PBE gives a sheet of In6TeSe3S2 (remark: doubtful) a CBM depth below vacuum of 4.4 eV.
PBE predicts that the (010) surface of Ta₂O₅ (Cmmm, #65) (19.5-Å-thick slab) (remark: doubtful: it includes the strain energy of another functional's geometry) has a surface energy γ of 0.6 J/m2.
HSE06@PBE predicts that the (100) surface of InAl₂As₂Sb (Imm2, #44) (6.3-Å-thick slab) has a CBM depth below vacuum of 4.6 eV.
PET-OMat-S (machine-learned potential) predicts that a neutral P vacancy in pyrite-type SiP2 (Pa-3) (24-atom cell, P-rich) has a ΔE_f of 1.7 eV.
PBE0 predicts that SnPbSe₂ (P4/mmm, #123) (remark: doubtful: it includes the strain energy of another functional's geometry) has a mixing energy relative to PbSe and SnSe in the Fm3̄m structure of 36.89 meV atom⁻¹.
PBEsol gives ordered In₀.₅Ga₀.₅ (Pm3̄m, #221) a cell volume per atom of 22 A^3/atom.
PBE gives the (101) surface of NaInTe2 (I4/mcm) (5.4 Å film) (remark: doubtful: it includes the strain energy of another functional's geometry) a surface energy γ of 0.1 J/m2.
r2SCAN gives substitutional vanadium on the Ti site in a sheet of TiSe₂ (1 out of 12) a DOS within ~0.4 eV of E_F of 0.246 states/eV per atom, a spin polarization near E_F of 30.06 %, a net spin magnetic moment per cell of 1.587 μ_B and a max. atomic spin moment m_s of 1.518 μ_B.
PBE predicts that substitutional C on the N site (C_N) (site 3 of 4) in In₅AlN₆ (R3, #146) (1 out of 12) has a lattice parameter a of 6.057 Å, a lattice parameter c of 17.18 Å, a mean distance between the dopant and its 4 nearest neighbours of 2.157 Å and a ΔV/V (per-atom volumes) of 0.921 %.
PBE predicts that the (100) surface of monoclinic GaAlO₃ (C2/m, #12) (17.5-Å-thick slab) has a CBM depth below vacuum of 3.6 eV.
MACE-MPA-0 (machine-learned potential) gives Ag₂In₃ (P3̄m1, #164) (remark: without LO-TO splitting) a highest-frequency Γ mode without LO–TO splitting of 129 cm^-1.
HSE06@PBE gives the (101̄0) surface of quartz (SiO₂) (P3₁21, #152) (15.9-Å-thick slab) a calculated smallest direct gap of 4.391 eV. Experiment gives bulk SiO2 (P42/mnm) an optical gap of 8.75 eV (single crystal, 290 K, optical absorption threshold).